crystal, symmetry, case, method, remark, result, experiment
HgCr2S4, Fd-3m, -, DFT-HSE06, -, calculated energy band gap 1.0 eV, "optical gap 1.4 eV (spinel, 298 K)"
GdFe3(BO3)4 (gadolinium iron borate), R32, -, revPBE+D3, D3 may have made this false, mean atomic volume 10 A^3/atom, "volume 9.87 Å³/atom (297 K, diffraction)"
perovskite TiYO3, -, -, r²SCANh, -, calculated minimum vertical gap between the valence and conduction bands 1.48 eV, "band gap 1.0 eV (orthorhombic perovskite, Mott gap)"
GaCl3 (gallium(III) chloride), C2/m, -, LAK, -, mean atomic volume 29 A^3/atom, volume 29.31 Å³/atom (diffraction)
Sr2ZnSn2OS6, P-421m, on the r2SCAN structure, "G0W0 from r²SCAN, plus r²SCAN's shift by spin-orbit coupling", -, calculated energy band gap 3.8 eV, band gap 3.52 eV (tetragonal)
α-beryllium hydride, Ibam, -, optB86b-vdW, -, formation energy -0.1 eV/atom, BeH2 (phase not stated): formation enthalpy -19 kJ/mol (298 K)
Sn2P2Se6 (tin selenohypodiphosphate), P21/c, -, DFT-PBEsol, -, calculated minimum vertical gap between the valence and conduction bands 1.32 eV, band gap 1.73 eV (single crystal)
CsCl-type thallous chloride, -, -, HSEsol, -, optical dielectric constant 5.12, electronic permittivity 5.1 (square of refractive index)
NiO, Fm-3m, -, HSEsol, -, polycrystalline shear modulus G 113 GPa; Young's modulus (isotropic average) 293 GPa; Poisson coefficient ν in the isotropic approximation 0.290; elastic modulus C11 435 GPa; elastic modulus C12 130 GPa; elastic modulus C13 130 GPa, "shear modulus 90.8 GPa (at 298 K, from the elastic constants), Young's modulus 231.9 GPa (single crystal, 298 K), Poisson's ratio 0.28 (single crystal, 298 K), C11 271 GPa (298 K, ultrasonic), C12 125 GPa (NaCl-type, 296 K)"
La3Te4, I-43d, -, RPBE, -, mean atomic volume 34 A^3/atom, volume 31.79 Å³/atom (diffraction)
rock-salt AgF, Fm-3m, -, DFT-HSE06, -, transverse optical phonon frequency at the Γ point 158 cm⁻¹, zone-centre TO phonon 5.1 THz (NaCl structure)
NbSe3 (niobium triselenide), P21/m, -, AM05, -, total magnetic moment per atom 0.0 μ_B/atom, -
Pb7O7BBr3, C2/c, using the r²SCAN-relaxed structure, r²SCAN0, -, calculated energy band gap 3.8 eV, -
CePO4 (cerium orthophosphate), P21/c, -, PBE0, -, total magnetic moment per atom 0.2 μ_B/atom, -
eta-Sn4Au, Ccce, -, optB88-vdW, -, unit cell dimension a 6.582 Å; b-axis length 12.089 Å; c-axis lattice parameter 6.629 Å, "a = 6.547, b = 11.757, c = 6.496 Å (X-ray diffraction, on the paper's own axes)"
natalyite (VNaSi2O6), -, -, HSEsol, -, mean atomic volume 10 A^3/atom, volume 10.70 Å³/atom (diffraction)